We ran GFN1-xTB (tight binding) on SnSi6C7 (R3m) (-2% biaxial strain in the (0001) plane) and found that its mean electron effective mass is 0.88 electron masses.
We ran PBE on monoclinic Hf2TiVO8 (Cm) (+2% (100) biaxial strain) and found that its largest spin moment on one atom is 1.051 μB.
When cubic tetramanganese nitride (Mn4N) (Pm-3m) is calculated with r2SCAN, the density of states within about 0.2 eV of the Fermi level is 0.817 states/eV per atom, the spin polarisation near the Fermi level is 39.05 % and the largest spin moment on one atom is 3.432 μB. In experiments on Mn4N (Pm-3m), the ordered moment is 3.85 μB (perovskite type, for Mn, Mn(e) site, antiparallel to Mn(f)).
We ran PBE+U on AgCu2FeF7 (C2/c) and found that its volume is 13 Å³ per atom.
We ran PBE on tetragonal ZrSnSe4 (P-4m2) (2 GPa) and found that its change in volume is -3.405 %.
We ran SevenNet-l3i5+D3(BJ) (machine-learned potential) on Na2La2Si3O10 (I4/mmm) and found that its elastic constant C44 is 59.34 GPa, its Poisson's ratio (Hill average) is 0.196, its longitudinal speed of sound in a polycrystal is 5.902 km/s, its transverse speed of sound in a polycrystal is 3.628 km/s and its elastic Debye temperature is 541.8 K.
When monoclinic RbCoFeF6 (C2/m) is calculated with r2SCAN, the largest spin moment on one atom is 4.250 μB.
When cubic iron (Fe) (Fm-3m) is calculated with PBEsol, the density of states within about 0.2 eV of the Fermi level is 1.637 states/eV per atom, the mean Fermi velocity is 3.777 10⁵ m/s, the spin polarisation near the Fermi level is -8.26 %, the shear modulus (Hill average) is 188.6 GPa, the Young's modulus (Hill average) is 467.1 GPa and the elastic constant C11 is 452.0 GPa. As measured, Fe (Im-3m) has a Young's modulus of 212 GPa (polycrystal, 293 K, flexural resonance). As measured, Fe (α bcc, Im-3m) has a shear modulus of 82 GPa.
When 4H-Au (P63/mmc) is calculated with PBEsol, the elastic constant C13 is 142.3 GPa, the elastic constant C33 is 223.8 GPa and the elastic constant C44 is 19.71 GPa.
When tetragonal TaNbRu2 (P4/mmm) (-3% (100) biaxial strain) is calculated with PET-OMat-S (machine-learned potential), the energy relative to the unstrained cell is 30.90 meV/atom and the mean in-plane stress, positive in tension is -9.315 GPa.
When tetragonal MgRhGe3 (I4mm) (fixed LaRhGe3 cell) is calculated with PBEsol, the density of states within about 0.2 eV of the Fermi level is 0.348 states/eV per atom, the Drude plasma energy (mean over directions) is 4.494 eV, the Drude plasma energy (in the basal plane) is 4.163 eV, the Drude plasma energy (along c) is 5.091 eV, the resistivity times mean free path, ρλ (mean over directions) is 17.23 10⁻¹⁶ Ω m² and the resistivity times mean free path, ρλ (in the basal plane) is 20.43 10⁻¹⁶ Ω m².
We ran PBE on rhombohedral Na3SbSeS3 (R3m) (-2.25% (0001) biaxial strain) and found that its hole mass (harmonic mean over directions) is 0.956 m_e, its energy relative to the unstrained cell is 2.785 meV/atom and its mean in-plane stress, positive in tension is -0.832 GPa.
We ran SevenNet-l3i5 (machine-learned potential) on monoclinic In4HfZrSi2O14 (Cm) and found that its shear modulus (Hill average) is 37.93 GPa, its Young's modulus (Hill average) is 102.0 GPa, its Poisson's ratio (Hill average) is 0.344, its longitudinal speed of sound in a polycrystal is 5.434 km/s, its transverse speed of sound in a polycrystal is 2.650 km/s and its elastic Debye temperature is 366.8 K.
When orthorhombic W3MoO12 (Amm2) ([100] axis strained by -3%, remaining dimensions unchanged) is calculated with PBEsol (remark: doubtful), the hole mass (harmonic mean over directions) is 1.577 m_e and the energy relative to the unstrained cell is 14.05 meV/atom.
When TiSnSe4 (P-3m1) (+1% biaxial strain in the (0001) plane) is calculated with PBE+D3(BJ), the strain normal to the (0001) plane is -0.849 %.
We ran GW (G0W0 from PBEsol) on trigonal Ga3AlN4 (P3m1) (+0.5% (0001) biaxial strain) and found that its theoretical smallest direct gap is 3.783 eV. Experiment gives Ga3AlN4 (alloy, P63mc) a band gap of 3.95 eV (film, 106 nm, 300 K, spectroscopic ellipsometry).